According to SevenNet-0 (machine-learned potential), Lu2MnNi3Ge4 (C222) has a heat of formation of -0.61 eV/atom.
According to DFT-r2SCAN, K2PbSe2O8 (R-3m) (-0.8% (11-20) biaxial strain) has a mean atomic volume of 15.1 A^3/atom.
According to PET-OMAD-S+D3(BJ) (machine-learned potential), Y3BiS4Se2 (Pm) has a heat of formation of -1.65 eV/atom.
According to TPSS, Ni2In (Fd-3m) has a DOS near E_F (about ±0.2 eV) of 1.248 states/eV per atom.
At the PBEsol+DMFT level, HfRuNiAl (F-43m) shows a computed band gap of 0.00 eV.
At the DFT-HSE06 level, Al6PSb5 (Pmm2) shows a computed band gap of 1.26 eV.
At the DFT-r2SCAN level, Mg3Hg2Te5 (R3m) (at 4 gigapascals) (remark: without LO-TO splitting) shows a top zone-centre optical mode of 298 cm^-1.
At the DFT-HSE06 level, Mn6SiGe2 (P-62m) shows a DOS near E_F (about ±0.2 eV) of 0.332 states/eV per atom, a degree of spin polarisation around E_F of -18.64 % and a highest spin magnetic moment among all atomic sites of 4.166 μ_B.
At the r²SCAN-L level, V3Al (P4/mmm) (-2.4% (100) biaxial strain) shows a mean atomic volume of 13.5 A^3/atom.
According to Stillinger-Weber (force field), Cd6HgS6Se (R3m) has a G_VRH of 36.90 GPa, an E_Hill of 92.03 GPa, an elastic constant C11 of 113.3 GPa, an elastic constant C12 of 36.10 GPa, an elastic constant C13 of 32.54 GPa and an elastic constant C33 of 116.4 GPa.
At the DFT-r2SCAN level, KRbI2O6 (Pm) (remark: doubtful: the cell and its end members may not have kept one structure) shows a mixing energy relative to RbIO3 and KIO3 in the Pmn21 structure of 0.904 meV atom⁻¹.
Experimentally, unstrained Co2MnGa (L2_1 full Heusler, Fm-3m) has a band gap of 0 eV (metallic, no gap). According to DFT-PBEsol, L21 Co2MnGa (+1% (111) biaxial strain) has a computed band gap of 0.00 eV.
According to rMS-RPBEl, ZnLi3 (Pm-3m) (lattice parameters set to ZnAg3 values) has a DOS near E_F (about ±0.2 eV) of 0.393 states/eV per atom and an average electron speed at the Fermi level of 7.967 10⁵ m/s.
According to GLLB-SC, SrSnTe2 (Cm) has a computed band gap of 1.24 eV.
At the PET-OMAD-S (machine-learned potential) level, Hf4CN (I-4m2) shows a mean atomic volume of 15.8 A^3/atom.
At the DFT-r2SCAN level, Cs4Na2Li2TeSe3 (Fmm2) shows a heat of formation of -1.30 eV/atom.
According to DFT-r2SCAN, BeAg2TiS4 (I-42m) (-3% uniaxial strain along [100], other dimensions held) has an elastic strain energy of 5.191 meV atom⁻¹ and a σ (uniaxial, tension positive) of -2.763 GPa.
At the DFT-r2SCAN level, LuSi2NbO8 (I-4m2) shows a bulk elastic modulus of 221 GPa.
According to DFT-PBEsol, TiNbMo3 (R3m) has an elastic constant C33 of 293.9 GPa, an elastic constant C44 of 111.4 GPa, a polarization-averaged intraband plasma energy of 5.756 eV, an intraband plasma energy for polarisation parallel to the basal plane of 5.779 eV, an unscreened plasma frequency along c of 5.710 eV and a ρ_0λ averaged over transport directions of 8.312 10⁻¹⁶ Ω m².
According to DFT-PBEsol, YH2S2Cl (P21/m) has a one-third of the trace of the high-frequency dielectric tensor of 4.510 and an orientationally averaged refractive index in the long-wavelength limit of 2.124.
According to r²SCAN+rVV10, InTi2AlSb4 (R3m) has a mean atomic volume of 28.3 A^3/atom.
According to DFT (LDA), FeF4 (Cmmm) (-0.75% uniaxial strain along [100]) (remark: not the ground state) has a highest spin magnetic moment among all atomic sites of 3.083 μ_B.
According to WC, ZrRuCoGa (F-43m) has a heat of formation of -0.54 eV/atom.
At the DFT-HSE06 level, Nb2PtPd3 (Pmm2) shows a DOS near E_F (about ±0.2 eV) of 0.495 states/eV per atom.